Ba3Ho2P4S16 (Pbcn): theory against experiment

Volume: calculated: DFT (PBEsol) 24.02 Å³/atom; PBE0 25.4 Å³/atom; revPBE 27.19 Å³/atom; HSE06+D3 23.6 Å³/atom; DFT-LDA 23 Å³/atom; HSE06 hybrid DFT 25.47 Å³/atom; vdW-DF2 26.96 Å³/atom; revPBE+D3 23.73 Å³/atom; r2SCAN meta-GGA 25.23 Å³/atom; DFT (PBE) 25.77 Å³/atom; rVV10 25.07 Å³/atom; r2SCANh 25.2 Å³/atom; r2SCAN+rVV10 24.55 Å³/atom; vdW-DF-cx 24.04 Å³/atom | lab: 24.58 Å³/atom (293 K, diffraction)